DFT results

With BEEF-vdW, we obtain for Al2Ga5P4Sb3 (R3m, No. 160) a calculated electronic band gap of 0.0 eV.
In experiments on HfSiO4 (I41/amd), the volume is 10.73 Å³/atom (diffraction). With MACE-MPA-0 (machine-learned potential), we obtain for hafnium silicate (I41/amd, No. 141) an atomic volume of 11 Å³/atom.
With GFN1-xTB (tight binding), we obtain for Se8SnW3 (P-6m2, No. 187) (remark: doubtful: it relaxed to a cell whose proportions differ from the given one's by over 8%; without LO-TO splitting) a highest Γ-point phonon frequency of 301 cm^-1.
Calculations on CoCu2Hf2IrSc2 (P-4m2, No. 115) (biaxial ε_∥ = +3%, (100) plane) with PET-OMat-S (machine-learned potential) yield an atomic volume of 17 Å³/atom.